DFT results

crystal	space group	system	theory	result	experiment
Lu₂CH₂	No. 119	-	HSE06@PBE	calculated E_g^dir 2.180 eV	-
Ge₇C	No. 156	-	PET-OMAD-S (machine-learned potential)	shear modulus (VRH average) 42.68 GPa; polycrystalline Young's modulus (Hill) 107.7 GPa; c11 127.9 GPa; c12 49.23 GPa; c13 39.94 GPa; c33 166.8 GPa	-
Nb₂CN	No. 166	(10-10) biaxial strain, ε = -0.75%	GGA-PBEsol	electronic density of states near the Fermi level (within about 0.2 eV) 0.315 states/eV per atom; ⟨v_F⟩ 7.294 10⁵ m/s; E_strain 2.403 meV atom⁻¹; average in-plane stress (tensile positive) -4.548 GPa	-
IrCoAl₂	No. 123	-	GGA-PBE	ρ 9.962 g/cm^3; average nearest-neighbor distance ⟨d_NN⟩ 2.523 Å; lattice parameter a 2.951 Å; lattice parameter c 5.839 Å; ⟨d_NN⟩ (Ir site, 8-fold coordination) 2.598 Å	-
silicon carbide (SiC)	No. 187	-	rev-vdW-DF2	calculated E_g^dir 1.821 eV	SiC (3C, F-43m): smallest direct gap = 6.0 eV (298 K)
Sn₅Si₆	No. 15	at 6 gigapascals	r²SCAN	electronic density of states near the Fermi level (within about 0.4 eV) 0.413 states/eV per atom	-
Sr₂RuNbO₆	No. 87	+1.6% biaxial strain in (001), no Poisson relaxation	GGA-PBE	electronic density of states near the Fermi level (within about 0.2 eV) 0.323 states/eV per atom; spin polarization ratio near the Fermi energy -83.11 %; largest single-site spin moment (m_max) 0.798 μB	-
HfS3	P21/m	+3% biaxial strain in the (001) plane	PBE0	calculated E_g^dir 2.966 eV	HfS3 (monoclinic ZrSe3-type, P21/m): smallest direct gap = 2.3 eV (nanostructure, UV-vis-NIR absorption)
CoNiGeSi	No. 11	(001) biaxial strain, ε = -4.5%	GGA-PBEsol	longest Ge–neighbour distance in the first coordination sphere 2.604 Å; strain component in the direction normal to (001) 5.296 %	-
TaHf₃Si₃Ge	No. 6	-	GGA-PBEsol	ρ 10.99 g/cm^3; average nearest-neighbor distance ⟨d_NN⟩ 2.560 Å; lattice parameter a 5.161 Å; length of lattice vector b 3.773 Å; lattice parameter c 6.776 Å; β (conventional cell) 90.62 deg	-
HfZr₂Ti₂N₅	No. 71	(001) biaxial strain, ε = -0.5%	GGA-PBEsol	longest Hf–neighbour distance in the first coordination sphere 2.202 Å; strain component in the direction normal to (001) 0.336 %	-
SrFe2HfO6	R32	-	r²SCAN	lattice parameter a 5.485 Å; lattice parameter c 13.25 Å; ρ 6.836 g/cm^3; average nearest-neighbor distance ⟨d_NN⟩ 2.009 Å	-